First-principles data

At the revPBE level, hexagonal Ta₃CN₂ (space group P6̄m2) shows an average DOS within approximately ±0.4 eV of the Fermi level of 0.398 states/eV per atom.
According to HSE06@PBE, neutral oxygen in an interstitial position in marcasite-type RuAs₂ (space group Pnnm) (supercell of 24 atoms) has a calculated maximum gap around the Fermi energy of 0.760 eV and a calculated gap between the highest occupied and lowest unoccupied levels of 0.760 eV. When undoped RuAs2 (Pnnm) is measured, the band gap is 0.8 eV (powder, 300 K, optical reflectance).
According to PBEsol, tin-site antimony (8-fold site) in shandite-type Co₃Sn₂S₂ (25% Sb substitution) has a net spin magnetic moment per cell of 2.966 μ_B and a maximum atom-resolved spin moment of 0.565 μ_B.
At the PBE+D3(BJ) level, the (11-20) surface of Cd2PCl (space group P3m1) (4.3 Å film) shows a conduction band minimum below the vacuum level of 3.69 eV.
According to PBE+D3(BJ), SnI2 (space group P-3m1) has a static εr of 22.1.
At the PBE+D3(BJ) level, an isolated sheet of monoclinic Sb₄S₃Te₃ (space group Cm) (2 monolayers) (remark: doubtful) shows a valence band maximum below the vacuum level of 5.79 eV.
According to r²SCAN, cubic PdAs₂ (001) (space group Pa3̄) (t_film = 8.9 Å) has a calculated electronic band gap of 0.00 eV.
At the HSE06 level, the (11-20) surface of KSn2AsBr2 (space group P-6m2) (8.3 Å film) shows a conduction band minimum below the vacuum level of 3.37 eV.
According to LDA, the (001) surface of CdO (space group Fm-3m) (14.1 Å film) has an average DOS within approximately ±0.2 eV of the Fermi level of 0.050 states/eV per atom.
According to r²SCAN, monoclinic FeCoPd₄ (space group Cm) has an average DOS within approximately ±0.4 eV of the Fermi level of 0.697 states/eV per atom, a spin polarisation near the Fermi level of -63.09 % and a maximum atom-resolved spin moment of 3.326 μ_B.
According to PBE, the (100) surface of TaMoN (space group P4/nmm) (4.6 Å film) has an average DOS within approximately ±0.2 eV of the Fermi level of 0.677 states/eV per atom.
According to PBE, orthorhombic CrWN₂ (space group Pmm2) (remark: doubtful) has an average DOS within approximately ±0.4 eV of the Fermi level of 0.665 states/eV per atom.
At the LDA level, cobalt-site gallium in tetragonal RuCo₂NiSi₈ (space group P4/mmm) (on 1 of 4 sublattice sites) shows an average DOS within approximately ±0.4 eV of the Fermi level of 0.276 states/eV per atom.
At the optB86b-vdW level, trigonal InGaNAs (112̄0) (space group P3m1) (t_film = 7.5 Å) shows a calculated smallest valence-to-conduction band gap at the same k-point of 0.562 eV.
At the PBEsol level, the (11-20) surface of Ga2AlN3 (space group P3m1) (7.9 Å film) shows a calculated electronic band gap of 1.73 eV. Measurements on Ga2AlN3 (alloy, P63mc) find a band gap of 4.09 eV (film, photoluminescence peak).
At the PBEsol level, monoclinic Co₂NiSi₆ (space group C2/m) shows a unit-cell edge length a of 5.329 angstrom, a unit-cell parameter b of 5.323 angstrom and a unit cell dimension c of 8.418 angstrom.
At the PBE level, a sheet of Sb2Te3 (space group R-3m) (2 layers) shows a calculated electronic band gap of 0.40 eV. In the lab, bulk Sb2Te3 (R-3m) shows a band gap of 0.28 eV.
At the r²SCAN level, WC-type MoP (112̄0) (t_film = 9.6 Å) shows a surface formation energy of 2.58 J m-2.
According to PET-OMat-S (machine-learned potential), cubic Sc₂ZnAl (space group Fm3̄m) has a volume per atom of 19.2 Å³/atom.
At the PET-MAD-S 1.6 (machine-learned potential) level, cristobalite-type GeO₂ (001) (space group P4₁2₁2) (t_film = 9.0 Å) shows a surface formation energy of 1.66 J m-2.
According to MACE-MPA-0 (machine-learned potential), an isolated sheet of monoclinic HfSnS₄ (space group C2/m) (layer count 1) (remark: doubtful: it includes the strain energy of another functional's geometry) has a formation enthalpy of -0.93 eV/atom.
At the PBEsol level, rhombohedral YAlO₃ (112̄0) (space group R3̄c) (t_film = 5.3 Å) shows a calculated electronic band gap of 4.03 eV.
According to PBE, the (100) surface of Li2CaGeO4 (space group I-42m) (12.8 Å film) has a conduction band minimum below the vacuum level of 3.40 eV.
According to PBE, beta-Ga₂O₃ (100) (t_film = 11.9 Å) has a calculated electronic band gap of 2.24 eV. In the lab, bulk Ga2O3 (β, C2/m) shows an optical gap of 4.7 eV (single crystal, (100) face, UV transmission).